CuAlCl4 (P2/m) was studied in PBE+D3(BJ), where its m_e* equals 0.47 m_e.

Within RPBE, RuNiPt2 (P4/mmm) is found to have a DOS near E_F (about ±0.2 eV) of 1.419 states/eV per atom, a Fermi velocity averaged over the Fermi surface of 2.511 10⁵ m/s, a spin polarization ratio near the Fermi energy of -28.28 % and a maximum site-projected spin moment of 0.420 μ_B.

ordered Cd₀.₈Hg₀.₂Se₀.₄Te₀.₆ (Imm2, No. 44) was studied in DFT (PBE), where its V/N equals 34 Å³ per atom.

Within Stillinger-Weber (force field), Zn5S4Se (R3m) (remark: without LO-TO splitting) is found to have an ω_max(Γ) of 467 cm^-1.

NiPtAg₂Cu₄ (P4/mmm, No. 123) was studied in r2SCAN meta-GGA (remark: doubtful: it includes the strain energy of another functional's geometry), where its ΔE_f equals 0.1 eV/atom.

Ga5YN6 (Cm) was studied in PET-OMat-S (machine-learned potential) (remark: without LO-TO splitting), where its ω_max(Γ) equals 672 cm^-1.

When CuCl (P63mc) is measured, the volume is 21.25 Å³/atom (diffraction). beta-CuCl was studied in r2SCAN meta-GGA, where its V/N equals 19 Å³ per atom.

Within PBE+D4, KLaAl₂As₂ (Pm, No. 6) is found to have a V/N of 31 Å³ per atom.

Within r2SCAN meta-GGA, CoPd (P6̄m2, No. 187) (uniaxial strain ∥ [0001]: +0.75%) is found to have a V/N of 13 Å³ per atom.

NaBiZr₂O₆ (R3, No. 146) (under biaxial strain of +1% in the (101̄0) plane) was studied in DFT (PBEsol), where its strain energy per atom equals 1.641 meV per atom and its average in-plane normal stress (+ tensile, − compressive) equals 1.937 GPa.

Within r2SCAN meta-GGA, NbVO₅ (Cm, No. 8) (pressure: 16 GPa) is found to have a theoretical band-gap energy of 1.8 eV.

Within DFT-LDA, a 2D form of Hf₄SnSe₁₀ is found to have an electron affinity of 5.6 eV.

Within MACE-MPA-0 (machine-learned potential), RuNi₃Ge₂Si₂ (Pm, No. 6) (under biaxial strain of -2% in the (001) plane) is found to have a V/N of 13 Å³ per atom.

In the lab, BaAu5 (P6/mmm) shows a volume of 21.23 Å³/atom (diffraction). BaAu₅ (P6/mmm, No. 191) was studied in r2SCAN+D3(BJ), where its V/N equals 22 Å³ per atom.

TaRe (Cmmm, No. 65) (under uniaxial strain of +1% in the [010] direction, other dimensions fixed) was studied in DFT-LDA, where its mean NN distance equals 2.705 Å, its minimum first-shell distance around Ta equals 2.705 Å and its maximum first-shell Ta–neighbour separation r_max equals 2.767 Å.

Na₆BiSbO₈ (P2, No. 3) was studied in SevenNet-0 (machine-learned potential) (remark: without LO-TO splitting), where its ω_max(Γ) equals 598 cm^-1.

CdCuGeSiO₆ (R3, No. 146) was studied in r2SCAN meta-GGA, where its V/N equals 10 Å³ per atom.

Within DFT (PBE), ordered HgSe₀.₅Te₀.₅ (P4̄m2, No. 115) is found to have a lowest zone-centre optic mode frequency (negative when imaginary) of 14.85 cm^-1.

Within DFT (PBEsol), a 2D form of Bi₂Se₃ is found to have a VBM depth below vacuum of 5.9 eV.

Within GFN1-xTB (tight binding), ordered AlAs₀.₅P₀.₅ (P3m1, No. 156) (+3% biaxial strain in (101̄0), no Poisson relaxation) is found to have a lowest zone-centre optic mode frequency (negative when imaginary) of 73.64 cm^-1.

Ru2B3 (P63/mmc) was studied in LAK, where its DOS near E_F (about ±0.2 eV) equals 0.181 states/eV per atom.

Within r2SCAN meta-GGA, Ni₃TlO₄ (I4/m, No. 87) is found to have a theoretical E_g sampled on the k-grid (possibly larger than the full-zone gap, set to 0 when less than 0.1 eV) of 0.76 eV.

Within MACE-MPA-0 (machine-learned potential), ordered Ge₀.₃Si₀.₇ (R3m, No. 160) (pressure: 3 GPa) is found to have a V/N of 21 Å³ per atom.

When unstrained YIr2 (Fd-3m) is measured, the volume is 17.75 Å³/atom (diffraction). Within r2SCAN meta-GGA, cubic Laves phase YIr₂ (under biaxial strain of -0.5% in the (001) plane) is found to have a V/N of 18 Å³ per atom.

Y₂PbSnO₆ (R3̄, No. 148) was studied in LAK (remark: doubtful: it includes the strain energy of another functional's geometry), where its ΔE_f equals -2.7 eV/atom.

Within DFT (PBEsol), AuAg₉In₂ (Cmmm, No. 65) (uniaxial strain ∥ [100]: -0.8%) is found to have a DOS near E_F (about ±0.4 eV) of 0.288 states/eV per atom and a stress along the uniaxial loading direction (positive for tension) of -1.115 GPa.

Within HSE06@PBE, GaAl₂PAs₂ (P3m1, No. 156) (pressure: 1.5 GPa) is found to have a theoretical band-gap energy of 1.9 eV.

NaMgP (P6₃mc, No. 186) (under biaxial strain of +0.75% in the (0001) plane) was studied in DFT-LDA (remark: without LO-TO splitting), where its ω_max(Γ) equals 363 cm^-1.

Pd₃In₅Al (P3m1, No. 156) was studied in MACE-MPA-0 (machine-learned potential), where its V/N equals 22 Å³ per atom.

ordered In₀.₅GaAl₀.₅O₃ (R3, No. 146) was studied in SevenNet-0 (machine-learned potential), where its ΔE_f equals -2.1 eV/atom.

Within DFT (PBEsol), Ga₂AsCl (Pmn2₁, No. 31) (under biaxial strain of -2% in the (001) plane) is found to have a theoretical direct band gap of 1.237 eV.

Sb2Te3 (R-3m) (+2% biaxial strain in the (0001) plane) was studied in CHGNet 0.3.0+D3(BJ) (machine-learned potential), where its lowest zone-centre optic mode frequency (negative when imaginary) equals 19.43 cm^-1.